Within r²SCAN, scandium indium aluminum oxide (ScInAl2O6) [P-3m1] (8 GPa) is found to have a volume of 10.3 Å³/atom. Measurements on BaSi2 (P6/mmm) find a volume of 26.87 Å³/atom (diffraction). BaSi2 (barium disilicide) [P6/mmm] was studied in HSE06, where its volume equals 24.7 Å³/atom. BaAg2SiSe2Te2 [C2] was studied in r2SCAN+D3(BJ)-ATM, where its volume equals 28.7 Å³/atom. Experiment gives BaS3 (P21212) a volume of 24.16 Å³/atom (diffraction). Within GGA-PBEsol, BaS3 (barium trisulfide) [Aea2] is found to have a volume of 27.1 Å³/atom.